First-principles data

formula, space group, case, theory, remark, calculated band-gap energy [eV], expt.
C₂₂H₁₂S₂, P2₁, -, GW (G₀W₀@PBEsol), -, 2.87, -
PbSnS₂, Amm2, -, r²SCAN+rVV10, -, 0.75, PbSnS2 (Pnma): optical gap = 1.05 eV
Ca₅Au₄Ga, P4/mmm, using the Ca₅Au₄Mg cell parameters, HSE06, -, 0.00, -
Sb₄As₂TeS₃, Cm, -0.8% uniaxial deformation along [010], HSE06+D3, -, 0.58, -
Pb5S2Se2Te, C2/m, -1.5% uniaxial strain along [010], GW (G₀W₀@HSE06), -, 0.79, -
CuP2CrSe6, C2, -, B3PW91, -, 1.75, -
W₄TeS₇, R3m, -, MS1, -, 1.25, -
Lu₆O₃N₂, C2/m, ε_biax = +1.5% in the (100) plane, r2SCAN, -, 0.00, -
Mn₅Pt₄Au, P4/mmm, ferromagnetic order, HSE06, -, 0.00, -
PdAg₂Zn₂, R3̄m, -, HSE06, -, 0.00, -
PbCu₂TiS₄, I222, pressure: 3 GPa, GW (G₀W₀@r²SCAN), -, 0.66, -
BaLi4Y4, I4/mmm, -, HSE06, -, 0.00, -
TaNbN₂, Pmm2, "33% unlike-species pairs, Pmm2 ordering", PBEsol, -, 0.00, -
C₂₆H₈Cl₂F₁₄N₂O₄, P1̄, -, GW (G₀W₀@PBEsol), -, 3.52, -
In₂Al₃AsP₄, R3m, -, r2SCAN, -, 1.16, -
Li2SrSnSe4, I-42m, -, evGW@r²SCAN, -, 3.63, -
SrCu₂SiS₄, I4̄2m, -, evGW@r²SCAN, -, 2.62, "SrCu2SiS4 (P3121): band gap = 3.04 eV (powder, 295 K, diffuse reflectance)"
AlBSb₂, R3m, -, HSE06, doubtful, 0.40, -
VNi₆Si, P4/mmm, -, PBEsol, -, 0.00, -
LaCrCl₂F₄, I4/mmm, "AFM, alternating (001) planes", PBEsol, -, 1.45, -
MnO₃Cl, Cmc2₁, -, HSE06+D3, -, 3.24, -
CrRu₃, Pm3̄m, -, GW (G₀W₀@PBE), -, 0.00, -
C₄H₈N₁₀O₈, P1̄, ε_biax = +3% in the (001) plane, HSE06+D3(BJ), -, 3.75, -
Zr2Nb2Ge3, C2/m, +2.25% biaxial strain in the (001) plane, r2SCAN, -, 0.00, -
Cr2MoTe6, C2/m, on the lattice of V2MoTe6, HSE06, doubtful, 0.00, -
Sr₂TaNO₃, Immm, -, HSE06, -, 1.79, -
Ga₂AlB₂As₅, P1, "42% unlike-species pairs, Cm ordering", revPBE0, -, 1.96, -
SiO₂, C2/m, -, HSE06, -, 8.12, "SiO2 (amorphous, fused silica): band gap = 8.7 eV"
FePdS₂, P6̄m2, -3% uniaxial deformation along [0001], HSE06, -, 0.00, -
Cs₂NiTe₂, C2/m, -, vdW-DF, -, 0.35, -
Ga4BPAs4, Imm2, -, PBE0, -, 1.65, -
ScSH, P6̄m2, -, WC, -, 0.79, -